In experiments on Ge (Fd-3m), the volume is 22.63 Å³/atom (diffraction). Calculations on Ge in Cmcm with DFT (PBEsol) yield a cell volume per atom of 22.8 Å³ per atom.